Compound & Space group & Case & Method & Remark & Result & experiment \\
\hline
Nb-W compound Nb2W3 & Fmmm & (001) plane strained biaxially by -1.5% & PET-MAD-S 1.6 (machine-learned potential) & - & strain energy 7.836 meV atom⁻¹; mean biaxial stress (tension positive) -5.171 GPa & - \\
BiGaS2Te & Imm2 & - & PBEsol & - & electron effective mass 0.72 m₀ & - \\
Co-Ag-Cu compound Co2Ag3Cu & P2/m & sheared by +2.25% between the [100] and [010] axes & LDA & - & magnetic moment per atom 0.59 μB/atom & - \\
hafnium nitride & P63/mmc & - & PBE & - & compression modulus 263 GPa & HfN (rock salt, Fm-3m): bulk modulus 306 GPa (from single-crystal elastic constants) \\
tantalum tungsten sulfide TaWS4 & - & ultrathin sheet & PBE & - & E_vac − EF 5.83 eV & - \\
Ge5Si6Sn & Cm & - & PET-OMAD-S (machine-learned potential) & - & G_VRH 39.91 GPa; VRH-averaged elastic modulus E 101.0 GPa; Poisson's ratio from the Hill-averaged bulk and shear moduli 0.266; Vickers hardness HV from an empirical formula 6.026 GPa; longitudinal acoustic velocity (polycrystalline average) 5.543 km/s; vt (polycrystal) 3.131 km/s & - \\
S5SbTa & Cmcm & - & PBEsol & - & average volume per atom 34.2 Å3/atom & - \\
Ge6SiSn3 & R3m & (0001) plane strained biaxially by -1% & LDA & - & average volume per atom 25.4 Å3/atom & - \\
ClMn2P & P3m1 & - & PET-OMat-S (machine-learned potential) & not the ground state & average volume per atom 15.5 Å3/atom & - \\
cadmium oxide & P4/nmm & - & LDA & - & average volume per atom 12.4 Å3/atom & CdO (Fm-3m): volume 12.94 Å³/atom (diffraction) \\
barium calcium tin oxide BaCaSn2O6 & Fm-3m & - & PBE & - & average volume per atom 14.1 Å3/atom & - \\
hexagonal GST & P-3m1 & sheared by +1.8% between the [11-20] and [0001] axes & PBE0@PBE & doubtful: the k-points may have missed a band edge, or a crossing of bands & theoretical band gap 0.98 eV & unstrained Ge2Sb2Te5 (hexagonal, P-3m1): optical gap 0.5 eV \\
CuPt-ordered GaInSb2 & - & (0001) plane strained biaxially by -2.4% & TPSS & - & strain energy 11.73 meV atom⁻¹; mean biaxial stress (tension positive) -2.380 GPa & - \\
Nb-Al compound NbAl5 & P6322 & uniaxially strained by -1.6% along [0001] & PET-MAD-S 1.6 (machine-learned potential) & - & lowest optical-branch frequency at the BZ center (negative for an imaginary mode) 127.2 cm-1 & - \\
Al3As2Sb & P3m1 & - & PET-OMAD-S (machine-learned potential) & - & ΔEf -0.30 eV per atom & - \\
hcp silver & - & (11-20) plane strained biaxially by -1.5% & SevenNet-0 (machine-learned potential) & - & average volume per atom 17.9 Å3/atom & unstrained Ag (P63/mmc): volume 17.81 Å³/atom (diffraction) \\
hexagonal diamond tin & - & - & LDA & - & lowest optical-branch frequency at the BZ center (negative for an imaginary mode) 25.66 cm-1 & - \\
B2 RuTi & Pm-3m & - & vdW-DF-cx & - & ΔEf -0.74 eV per atom & formation enthalpy -154 kJ/mol (calorimetry) \\
titanium niobium vanadium sulfide Ti2NbVS8 & Pmmm & sheared by +3% between the [010] and [100] axes & AM05 & doubtful & strain energy 2.807 meV atom⁻¹; shear component of the stress tensor 1.573 GPa & - \\
GeO8Si3 & P2/m & fixed ZrSi3O8 cell & PBE & - & G_VRH 134.9 GPa; VRH-averaged elastic modulus E 311.1 GPa; Poisson's ratio from the Hill-averaged bulk and shear moduli 0.153; longitudinal acoustic velocity (polycrystalline average) 8.782 km/s; vt (polycrystal) 5.621 km/s & - \\
AsB2Sb & P-4m2 & - & PBE & - & Debye temperature (elastic) 547.4 K & - \\
AsBrNaY & R3m & 8 GPa & LDA & - & lowest optical-branch frequency at the BZ center (negative for an imaginary mode) 115.5 cm-1 & - \\
magnesium zinc oxide MgZn3O4 & Pm & - & PBEsol & - & mass per unit volume 4.980 g/cm^3; average nearest-neighbor distance ⟨dNN⟩ 1.971 Å & - \\
Mg4S2SeTe & P3m1 & (0001) plane strained biaxially by -3% & PBE & - & lowest optical-branch frequency at the BZ center (negative for an imaginary mode) 32.55 cm-1 & - \\